Cu2Tl2SiS4 in Ccce
functional: HSE
calculated electronic band gap: 1.71 eV

BaAsS3 in P21/c
functional: HSE
calculated electronic band gap: 2.46 eV

Sm2O2Te in I4/mmm
functional: r²SCAN
volume per atom: 20.5 Å3/atom
measured: volume = 20.23 Å³/atom (diffraction)

WSiAs(20-1) surface in C2/m
functional: r2SCAN+rVV10
work function φ: 5.02 eV

BiAsO4(101) surface in I41/a
functional: r2SCAN+rVV10
ionisation potential from a semi-local functional: 6.49 eV
electron affinity (semilocal DFT): 2.94 eV

TlNi2Y5 in I4/mcm, H interstitial defect
functional: r²SCAN
binding energy of an extra hydrogen atom to the host lattice: 1.17 eV
effective volume of one added hydrogen atom: -0.4 Å3
net spin moment change of the simulation cell after inserting one hydrogen atom: 0.00 μB

RuCeB2 in Pnma
functional: GGA-PBE
net magnetization: 0.00 μB/atom

ThTe2I2 in C2/m
functional: r2SCAN+rVV10
D_calc: 6.14 g/cm³
formation energy ΔEcp relative to the most competing phases: -10 meV/atom
energy of cohesion: 4.02 eV/atom